First-principles data

* cubic PbZrBa2O6 (Fm-3m, no. 225), -1.5% equibiaxial strain in (111): DFT (r2SCAN) atomic volume 15 Å³ per atom
* hexagonal RuTiP (P-62m, no. 189): DFT-PBEsol atomic volume 13 Å³ per atom
* monoclinic Co4RuSi10 (C2/m, no. 12): GFN1-xTB (tight binding) atomic volume 14 Å³ per atom
* Hf3ZrO8 (Amm2), -0.75% biaxial strain in the (001) plane: DFT-PBE atomic volume 11 Å³ per atom
* cubic metallic silver (Fm-3m, no. 225): DFT-PBEsol atomic volume 17 Å³ per atom [lab value: volume = 16.87 Å³/atom (diffraction)]
* SrAgBi (P63/mmc): DFT (LDA) atomic volume 28 Å³ per atom [lab value: volume = 29.10 Å³/atom (diffraction)]
* NaAgO (P4/nmm): DFT-PBEsol atomic volume 14 Å³ per atom [lab value: NaAgO (I-4m2): volume = 17.37 Å³/atom (diffraction)]
* orthorhombic Au2Ag (Immm, no. 71), -4.5% equibiaxial strain in (001): PET-OMat-S (machine-learned potential) atomic volume 18 Å³ per atom